Formula; Symmetry; System; Method; Remark; Result; observed
Ga4Ag; Ccce, orthorhombic; -; DFT (r2SCAN); -; volume 19 Å³ per atom; -
Bi2S3; -; sheet; HSE06@PBE; -; calculated band gap 2.2 eV; -
LaOBiS2; -; nanosheet, in-plane εxx = εyy = +2%; HSE06@PBE; -; calculated band gap 1.4 eV; -
Mg2Na2CS; P4mm, tetragonal; -; DFT (PBEsol); -; mean electron effective mass 0.17 electron masses; -
cubic pyrochlore Re2Cd2O7; -; -; SevenNet-l3i5 (machine-learned potential); -; volume 13 Å³ per atom; volume 12.13 Å³/atom (diffraction)
CuRh; P-6m2, hexagonal; -; DFT (r2SCAN); -; mean Fermi velocity 3.599 10⁵ m/s; -
Sc2SnTe4; -; nanosheet; DFT (PBEsol); -; electron affinity 4.6 eV; -
Li2TaNbO6; P4/mmm; -; MACE-MPA-0 (machine-learned potential); -; volume 13 Å³ per atom; -
PdBeF6; R-3, rhombohedral; (0001)-plane biaxial strain: -2.4%; SevenNet-l3i5 (machine-learned potential); -; "energy relative to the unstrained cell 3.312 meV/atom; mean in-plane stress, positive in tension -2.202 GPa"; -
ordered WTe0.5Se1.5; -; nanosheet; DFT (PBE); doubtful; ionization potential 5.2 eV; -
PbCdO2; -; nanosheet, in-plane εxx = εyy = +1%; HSE03; doubtful; electron affinity 2.2 eV; -
Ti2VHfO8; Cmmm, orthorhombic; [100] axis strained uniaxially by +1.6%; LDA+U; -; net magnetic moment 0.1 μB per atom; -